Simulation summary

Calculations on orthorhombic Cd3 Mg2 Se2 Te3 in Imm2 (pressurized to 2 GPa) with PBEsol (remark: doubtful) yield a static dielectric constant of 9.
With PET-MAD-S 1.6+D3(BJ) (machine-learned potential), we obtain for monoclinic Cd1 Hg1 Se2 in Cm (remark: without LO-TO splitting) a highest optical phonon frequency at Γ of 187 cm-1.
Calculations on orthorhombic Ge1 Si2 Ti2 V1 in Cmmm with HSE06 yield a near-Fermi-level density of states (DOS, window half-width ≈ 0.2 eV) of 0.395 states/eV per atom.
Calculations on ScBiO3 in R-3 with r2SCAN yield a minimum optical phonon frequency ω_min at the Γ point (imaginary modes negative) of 98.58 cm-1, a lattice thermal conductivity (κxx + κyy + κzz)/3 at 300 K of 2.472 W/(m·K), a κ_lat ⊥ c at 300 K of 2.599 W/(m·K), a κph ∥ c at 300 K of 2.220 W/(m·K) and an isotopically pure lattice thermal conductivity κ_pure at 300 K, averaged over x, y and z of 2.473 W/(m·K).
With PBEsol, we obtain for rhombohedral Ac1 K1 Se1 Te1 in R3m a static dielectric constant of 12.
Calculations on monoclinic Hf1 Mg1 N4 Sc2 in P2/m (ε_[100] = +1%, uniaxial) with HISS+SOC yield a calculated Eg^dir of 1.223 eV, an E(ε) − E(0) of 1.473 meV per atom and a uniaxial stress (tension positive) of 4.214 GPa.
With r2SCAN, we obtain for tetragonal iron disilicide in P4/mmm (ε_[001] = +1%, uniaxial) a volume of 12 Å³/atom. When unstrained FeSi2 (P4/mmm) is measured, the volume is 12.47 Å³/atom (diffraction).
With r2SCAN, we obtain for ilmenite-type zinc metasilicate (remark: doubtful) a κph ∥ c at 300 K of 8.862 W/(m·K).